Computed values

When RbTlS [R3m] is calculated with hybrid DFT (HSE06), the length of lattice vector a is 4.378 Å and the unit cell dimension c is 19.05 Å.

When In₄NP₂As [P1] is calculated with mBEEF, the calculated gap between the highest occupied and lowest unoccupied levels is 0.000 eV.

We ran HSEsol on a (0001) film of NbCo3 (about 14 Å thick, with Cu for the outermost Co) and found that its density of states within about 0.2 eV of the Fermi energy is 0.286 states/eV per atom, its electron spin polarization in an energy window around E_F is -17.47 % and its maximum site-projected spin moment is 1.204 Bohr magnetons.

We ran rMS-RPBEl on CdI2-type SiS₂ and found that its electron effective mass m* is 0.39 mₑ.

We ran rVV10 on TaNbCSe2 [Cm] and found that its atomic volume is 18 A^3/atom.

We ran SevenNet-l3i5 (machine-learned potential) on a vanadium atom occupying a Nb lattice site in NiMoNb₂ [P4/mmm] (1 out of 16) (remark: doubtful: the result may have an error that comes from the set-up or the analysis) and found that its substitutional energy is -0.2 eV.

We ran PBEsol+DMFT on Pb substituting for Mg in antiperovskite MgCo3C [Pm-3m] (1 in 8) and found that its highest long-lived on-site d-electron moment in the paramagnetic (PM) phase is 0.377 Bohr magnetons and its max. instantaneous d moment is 1.442 Bohr magnetons.

When neutral interstitial Cl (Clᵢ) in MnPbNa₂Cl₆ [R3] (cell size N_atoms = 30) is calculated with hybrid DFT (HSE06), the calculated largest eigenvalue gap in the neighborhood of the Fermi level is 2.095 eV, the calculated gap between the highest occupied and lowest unoccupied levels is 1.387 eV, the total spin magnetic moment of the cell is 14 Bohr magnetons and the maximum site-projected spin moment is 4.607 Bohr magnetons.

When the (100) surface of Fe7Co [I4/mmm] (7.9 Å film) is calculated with DFT (PBEsol), the E_surf is 2.9 J/m².

We ran DFT (r2SCAN) on the rhombohedral In₂O₃ (0001) surface (7.3 Å thin film) and found that its ionization energy is 6.7 eV. Experimentally, In2O3 (Ia-3) has an ionisation energy of 8.15 eV.

When the ordered Rb₀.₆Li₀.₄I (010) surface [Immm] (9.1 Å thin film) is calculated with DFT (PBEsol), the ionization energy is 5.2 eV.

When an Ir atom occupying a Zr lattice site (Ir_Zr) in reidite (ZrSiO₄) [I4₁/a] (1 out of 8) is calculated with DFT (r2SCAN), the length of lattice vector a is 4.728 Å, the unit cell dimension c is 10.60 Å and the volume change per atom is 0.206 %.

When an As atom occupying an O lattice site (As_O) (6-fold site) in Ir₂Ba₄O₉ [P-3m1] (1 out of 18) is calculated with DFT (PBEsol), the density of states within about 0.4 eV of the Fermi energy is 0.491 states/eV per atom, the electron spin polarization in an energy window around E_F is -7.12 %, the total spin magnetic moment of the cell is 3.806 Bohr magnetons and the maximum site-projected spin moment is 0.817 Bohr magnetons.

We ran hybrid DFT (HSE06) on a sheet of MnTe2S6 [C2/m] (1 layer) and found that its maximum site-projected spin moment is 3.399 Bohr magnetons.

We ran DFT (PBEsol) on the MoW₂Nb₂ (110) surface [Fmm2] (9.1 Å thin film) and found that its density of states within about 0.2 eV of the Fermi energy is 0.821 states/eV per atom.

We ran PET-OMat-S (machine-learned potential) on a W atom occupying a Sc lattice site (W_Sc) in ScS [P6₃/mmc] (1 out of 18) and found that its substitutional energy is 3.8 eV.

When a neutral Cd vacancy (V_Cd) in ordered Cs₂Cd₀.₅Zn₀.₅Pb [C2/m] (supercell size: 32 atoms, reference: pure elements) is calculated with DFT (PBEsol), the E_f is 0.9 eV.

When the (010) surface of Ga4NP2As [Cm] (7.4 Å film) is calculated with r2SCAN+D4, the ionization energy is 5.6 eV.

When a neutral Se vacancy (V_Se) (site 3 of 6) in ordered GaTe₀.₁₂₅Se₀.₇₅S₀.₁₂₅ [P3m1] (cell size N_atoms = 48) is calculated with r2SCAN+D3(BJ), the average outward breathing displacement of the defect's nearest neighbours is -0.265 Å and the greatest distance moved by any host atom is 0.427 Å.

We ran PBEsol+DMFT on NiMg₂SO₃ [Amm2] and found that its highest long-lived on-site d-electron moment in the paramagnetic (PM) phase is 0.050 Bohr magnetons and its max. instantaneous d moment is 1.174 Bohr magnetons.

We ran HSE06+D3(BJ) on Ta2CSeTe [P3m1] and found that its calculated energy band gap is 0.0 eV.

We ran r2SCAN+rVV10 on neutral interstitial Ge (Geᵢ) in Ni₆CoGe₄ [P3m1] (supercell size: 33 atoms, reference: pure elements) (remark: doubtful: it includes the strain energy of another functional's geometry) and found that its E_f is 0.3 eV.

We ran SevenNet-l3i5 (machine-learned potential) on a W atom occupying a Mo lattice site (W_Mo) in Ni₅Mo [F-43m] (1 out of 4) and found that its substitutional energy is -0.2 eV.

When the InCaCsBr₆ (11-20) surface [P312] (10.8 Å thin film) is calculated with DFT (r2SCAN), the E_surf is 0.2 J/m².

When a (100)-oriented film of Pt₂CoRh₆ (thickness: approx. 11 Å, indexing: ordered cell, substitution: Ir for outermost Rh) is calculated with HISS (remark: doubtful: the cells may be in different spin or electronic states, so their differences needn't come from the stated change), the density of states within about 0.2 eV of the Fermi energy is 0.443 states/eV per atom and the electron spin polarization in an energy window around E_F is -32.99 %.

We ran PBEsol+D3(BJ) on barite (BaSO₄) (remark: doubtful: it includes the strain energy of another functional's geometry) and found that its ΔH_f is -2.5 eV/atom. Experiment gives it a formation enthalpy of -1473 kJ/mol (barite, 298 K).

When the Zn₂Ni₆Pt (100) surface [C2/m] (3.8 Å thin film) is calculated with hybrid DFT (HSE06), the density of states within about 0.2 eV of the Fermi energy is 0.292 states/eV per atom, the electron spin polarization in an energy window around E_F is -14.02 % and the maximum site-projected spin moment is 0.976 Bohr magnetons.

We ran hybrid DFT (HSE06) on the Ta₂FeO₆ (010) surface [C2/m] (5.6 Å thin film) and found that its maximum site-projected spin moment is 3.594 Bohr magnetons.

When the (110) surface of MnCo3Al4 [P4/mmm] (10.0 Å film) is calculated with WC, the total magnetic moment per atom is 0.3 μ_B/atom.

When CoIrLaSi₂ [I-4m2] is calculated with r2SCAN+rVV10, the density of states within about 0.4 eV of the Fermi energy is 0.480 states/eV per atom.

When CV₂ [P-3m1] is calculated with DFT (PBEsol), the atomic volume is 11 A^3/atom. As measured, CV2 (Pbcn) has a volume of 10.99 Å³/atom (diffraction).

When Ti2GaGe3 [Amm2] is calculated with DFT-LDA (remark: doubtful: it includes the strain energy of another functional's geometry), the ΔH_f is -0.5 eV/atom.